Calculated properties

| Crystal | Symmetry | Theory | Mean atomic volume [Å^3/atom] | measured |
|---|---|---|---|---|
| LiB2C2 | P-3m1, #164 | r2SCAN+rVV10 | 8 | - |
| SrRbSb | P4/nmm, #129 | r2SCAN+rVV10 | 45 | - |
| NbS2F2 | P-1 | r2SCAN+rVV10 | 17 | - |
| Pb2PaO4Cl | P4/mmm | r2SCAN+rVV10 | 17 | - |
| Tl2Sc2C | P-3m1, #164 | GGA-PBEsol | 19 | - |
| CsInO4H4 | C2, #5 | r²SCAN | 12 | - |
| TaNa2SbO6 | P2_1/c, #14 | r²SCAN | 12 | - |
| CaGeI4 | Pmma, #51 | optB86b-vdW | 38 | - |
| vacancy-ordered double perovskite cesium zirconium bromide | Fm-3m, #225 | r2SCAN+rVV10 | 35 | - |
| GaSbO4 | Cmmm | r2SCAN+rVV10 | 11 | - |
| ScBiBr6 | R-3, #148 | r2SCAN+rVV10 | 31 | - |
| Bi3Ti3RbTe | R-3m, #166 | r²SCAN | 28 | - |
| Ga4YNa | P-6m2, #187 | r²SCAN | 20 | - |
| ZrPbS3 | Pnma, #62 | r2SCAN+rVV10 | 23 | volume 23.63 Å³/atom (diffraction) |
| Be2MgCl6 | C2, #5 | r2SCAN+rVV10 | 23 | - |
| yttrium monochloride | P6_3/mmc, #194 | r²SCAN | 22 | - |